Ag3HSe2O8 [No. 2] by HSE06 → calculated direct gap Eg^dir 2.95 eV
Sn12Ge5 [Fd-3m], no spin by r²SCAN → calculated direct gap Eg^dir 0.26 eV
Ba2CuTaTe5 [No. 1] by r²SCAN → calculated direct gap Eg^dir 0.93 eV
Li2InAlTe4 [No. 82] by HSE06 → calculated direct gap Eg^dir 2.73 eV
Sr4ZrN4 [No. 2], spin polarization neglected by r²SCAN → calculated direct gap Eg^dir 1.37 eV
YOsO4 [Pc] by HSE06 → calculated direct gap Eg^dir 2.20 eV, density ρ 7.84 g/cm3, energy relative to the most stable decomposition products 68 meV/atom
vanadium monoxide (VO) [No. 59] by HSE06 → calculated direct gap Eg^dir 3.60 eV, density ρ 5.64 g/cm3, energy relative to the most stable decomposition products -39 meV/atom; vs measured: VO (Fm-3m): density = 5.92 g/cm³ (crystal contains vacancies, below X-ray density, mass and volume)
Al2ZrN3 [No. 186] by r²SCAN → calculated direct gap Eg^dir 1.25 eV
ordered Cs2Te0.5S0.5 [No. 119] by HSE06 → calculated direct gap Eg^dir 1.74 eV
Hf2Se5 [P21/m] by r2SCAN+rVV10 → calculated direct gap Eg^dir 0.76 eV
Sb5O7F9 [No. 1] by HSE06 → calculated direct gap Eg^dir 4.09 eV, density ρ 4.43 g/cm3, energy relative to the most stable decomposition products 32 meV/atom
LiPN2 [No. 29] by HSE06 → calculated direct gap Eg^dir 5.99 eV
Cr2O(PO4) [No. 15] by r2SCAN+U → calculated direct gap Eg^dir 1.16 eV
WN2 [Pn-3m] by r²SCAN → calculated direct gap Eg^dir 0.42 eV
Bi4As2S3 [No. 62] by HSE06+D3 → calculated direct gap Eg^dir 0.55 eV, density ρ 7.60 g/cm3
Ta2O5 [I41/amd] by HSE06 → calculated direct gap Eg^dir 4.32 eV; vs measured: Ta2O5 (Amm2): band gap = 4.0 eV (powder, diffuse reflectance)